First-principles data

Within OFR2, Ta4 W5 in I4/mmm is found to have a density of states within about 0.4 eV of the Fermi level of 0.658 states/eV per atom. Within mTASK, ordered HfSnS2.5Se1.5 in P3m1 is found to have a computed widest gap near the Fermi level of 1.477 eV and a computed gap between filled and empty levels of 1.477 eV. Within DFT (PBEsol), Pd1 V5 in C2/m is found to have a lowest optical phonon at the zone centre (negative if imaginary) of 150.8 cm⁻¹. Hf1 Te1 in P4/nmm was studied in r2SCAN+D3(BJ), where its density of states within about 0.4 eV of the Fermi level equals 0.600 states/eV per atom. Within HSE06 hybrid DFT, Rb3CrO8 in I-42m is found to have a computed widest gap near the Fermi level of 4.000 eV, a computed gap between filled and empty levels of 4.000 eV and a largest spin moment on one atom of 1.233 μB. Within AK13, the point defect Hf_Y in N3 W1 Y1 in P21/m (1 in 8) is found to have a computed widest gap near the Fermi level of 1.630 eV and a computed gap between filled and empty levels of 0.000 eV. Within DFT (PBEsol), the point defect Ar_i⁰ in Ba1 Ca2 Cu1 La1 in P4/mmm (30-atom cell) is found to have a density of states within about 0.4 eV of the Fermi level of 1.156 states/eV per atom. As2 Sc3 Se1(010) surface in Immm (10.8 Å film) was studied in r2SCAN meta-GGA, where its work function equals 3.50 eV. The (010) surface of MnCu2Zn6 in C2/m (7.6 Å film) was studied in r2SCAN meta-GGA (remark: not the ground state), where its surface energy equals 1.30 J/m2. Nb3 Ta2 Zr1(110) surface in P4/mmm (9.3 Å film) was studied in r2SCAN+SOC, where its work function equals 4.51 eV. In experiments on Ge3 Mn5 (D8_8, P63/mcm), the saturation moment per atom is 1.56 μB (0 K). Ge3 Mn5 in Im-3m was studied in LDA (VWN), where its net magnetic moment equals 0.61 μB/atom. As measured, undoped HgO (Pnma) has a band gap of 1.9 eV (powder). Within DD-r2SCANH, the point defect Fe_Hg in hexagonal HgO (1 in 12) (remark: doubtful: the moment doesn't fit the electron count, so bands are partly filled on this k-mesh) is found to have a computed widest gap near the Fermi level of 1.341 eV, a computed gap between filled and empty levels of 0.000 eV, a net spin moment of the cell of 4.5 μB and a largest spin moment on one atom of 3.956 μB. The point defect Rh_Cd in chalcopyrite CdSnAs2 (1 in 8) was studied in HSE06 hybrid DFT, where its computed gap between filled and empty levels equals 0.000 eV. Fe6CoNi5Pt2 in Amm2 was studied in DFT (PBEsol) (remark: doubtful: the cell and its end members may not have kept one structure), where its energy of mixing from Fe3Co3Pt and Fe3Ni3Pt in the I4mm structure equals 12.98 meV/atom. Within HSE06 hybrid DFT, the point defect Y_Nb⁰ in As1 Nb1 O1 Y1 in P4/nmm (32-atom cell, from the pure elements) (remark: doubtful: it includes the strain energy of another functional's geometry) is found to have a formation energy of 0.65 eV. Within SG4, Ba2 O8 Zr3 in C2/m (remark: doubtful) is found to have a hole mass (harmonic mean over directions) of 2.856 m_e.